Calculated properties

With N12, we obtain for Fe2Mg2OTe3 (#115) (parallel (FM) spin order) a maximum local spin moment of 2.278 Bohr magnetons. In experiments on AgCd (Pm-3m), the volume is 18.46 Å³/atom (diffraction). With SCAN, we obtain for AgCd (Pm-3m) a mean atomic volume of 18.5 Å^3/atom. Calculations on Sn2MnTe2F2 (#115) with SevenNet-l3i5 (machine-learned potential) yield a mean atomic volume of 23.6 Å^3/atom. Experimentally, Cs2UO4 (I4/mmm) has a density of 6.57 g/cm³ (ceramic, 298 K, theoretical density from X-ray lattice parameters, hot-pressed sample, powder XRD) and a = 4.38, c = 14.79 Å (K2MgF4 type). With r2SCAN meta-GGA, we obtain for Cs2UO4 (I4/mmm) a mass density of 6.495 g/cm^3, an average nearest-neighbor distance of 2.350 Å, an a-axis lattice constant of 4.403 Å, a unit cell dimension c of 14.98 Å and an average nearest-neighbor distance at the 9-coordinate Cs site of 3.180 Å. Calculations on Cr2Mn (#12) (+1.5% biaxial strain parallel to (010)) with PET-OMat-S (machine-learned potential) yield a mean atomic volume of 11.7 Å^3/atom. With DFT (PBEsol), we obtain for Cs2BaCd2S4 (#12) a formation enthalpy of -1.20 eV atom⁻¹. Calculations on BaSiO3 (R-3m) with HSE03 yield a computed direct band gap of 5.381 eV. Calculations on ScInS3 (#36) with optB88-vdW yield a computed direct band gap of 1.638 eV. Calculations on Au2AgCo2Zn2 (#12) with r2SCAN meta-GGA yield a net spin moment of 0.50 Bohr magnetons per atom. Calculations on Ti3SnO8 (#3) (under uniaxial strain of +1.5% in the [100] direction) with r2SCAN meta-GGA yield a mean atomic volume of 10.7 Å^3/atom. Calculations on Ni3Pd (#44) with MACE-MPA-0 (machine-learned potential) (remark: without LO-TO splitting) yield a highest Γ-point phonon frequency of 267 1/cm. Calculations on TiCrSb (#62) with r2SCAN meta-GGA (remark: doubtful; without LO-TO splitting) yield a highest Γ-point phonon frequency of 277 1/cm. Calculations on Pt2In3 (#164) (under uniaxial strain of -1% in the [11-20] direction) with SOGGA yield a mean density of states in a window of roughly ±0.2 eV centred on E_F of 0.249 states/eV per atom. Calculations on Sc6TeO12 (#148) (under 8 GPa pressure) with TM yield a strong-absorption onset (α = 10 μm⁻¹) of 4.965 eV, a reflectance at 589 nm of 14.24 %, a RI at 589 nm of 2.212, an imaginary refractive index (589 nm) of 0.000, a RI at 193 nm of 2.820 and an imaginary refractive index (193 nm) of 1.138. With HSE12, we obtain for KSiN5O2 (#14) a computed direct band gap of 3.114 eV. Calculations on PdAu2In2 (#164) (at the lattice parameters of CoAu2In2) with r2SCAN meta-GGA yield a mean density of states in a window of roughly ±0.2 eV centred on E_F of 0.347 states/eV per atom. When unstrained SiSe2 (Ibam) is measured, the volume is 28.28 Å³/atom (diffraction). Calculations on orthorhombic silicon diselenide (+3% biaxial strain parallel to (001)) with DFT-LDA (remark: doubtful: it relaxed to a cell whose proportions differ from the given one's by over 8%) yield a mean atomic volume of 27.3 Å^3/atom. With DFT (PBEsol), we obtain for CaBi2TiO6 (#187) (remark: doubtful: the gap is so narrow that the bands may be inverted) an electron effective mass m* of 0.86 m_e. With r2SCAN meta-GGA, we obtain for PbZn3Se3Te (#44) an electron effective mass m* of 0.33 m_e. Calculations on AlB2-type uranium disilicide with MS-B86bl yield a net spin moment of 0.60 Bohr magnetons per atom. Calculations on C12H4F4Cl2O2 (#2) with DFT-LDA yield a direction-averaged hole mass m_h (harmonic mean) of 2.221 m_e. Calculations on Cr3Al2C2 (Cmmm) with PBEsol+DMFT (remark: not the ground state) yield a maximum PM-phase persistent d-shell moment of 1.972 Bohr magnetons and a max. d-shell μ_inst of 2.651 Bohr magnetons. With HSE06+D3(BJ), we obtain for SnBr2I2 (#15) a computed E_gap of 3.07 eV. Calculations on CeMn3B2 (#191) with PET-OMat-S (machine-learned potential) yield a mean atomic volume of 11.8 Å^3/atom. Calculations on α-oxygen (under 1.5 GPa pressure) with HSE06+D3 yield a direction-averaged hole mass m_h (harmonic mean) of 4.034 m_e and a maximum local spin moment of 0.831 Bohr magnetons. Experimentally, S (Fddd) has a volume of 26.15 Å³/atom (293 K, diffraction). With HSE06+D3(BJ), we obtain for sulfur (S) (#136) (remark: doubtful: differences from other cells or methods may come from unequal k-meshes, smearings or other settings) a mean atomic volume of 21.2 Å^3/atom. With DFT (PBEsol), we obtain for Rh7Ag (#225) ((001)-plane biaxial strain: +2.4%, cell clamped out of plane) a mean density of states in a window of roughly ±0.2 eV centred on E_F of 1.680 states/eV per atom, a strain energy per atom of 27.39 meV per atom and an average in-plane stress (tensile positive) of 12.23 GPa. With DFT (PBEsol), we obtain for Al5Ga2P6As (#160) (under 3 GPa pressure) a direction-averaged hole mass m_h (harmonic mean) of 0.378 m_e. Calculations on WFeIr2 (#123) with MACE-MPA-0 (machine-learned potential) yield a mean atomic volume of 13.9 Å^3/atom. Calculations on In3BiTe2 (#139) with MACE-MPA-0 (machine-learned potential) yield a Voigt–Reuss–Hill shear modulus of 14.87 GPa, a polycrystalline Young's modulus (Hill) of 39.46 GPa, an elastic constant C11 of 55.02 GPa, an elastic constant C12 of 38.32 GPa, an elastic constant C13 of 18.95 GPa and an elastic constant C33 of 78.41 GPa. With r2SCAN meta-GGA, we obtain for In3PAs2 (#44) ((001)-plane biaxial strain: +1.6%, cell clamped out of plane) a strain energy per atom of 5.655 meV per atom and an average in-plane stress (tensile positive) of 1.996 GPa. With HSE06 hybrid DFT, we obtain for BaCaPBr (#166) (remark: doubtful: it includes the strain energy of another functional's geometry) a formation enthalpy of -1.69 eV atom⁻¹.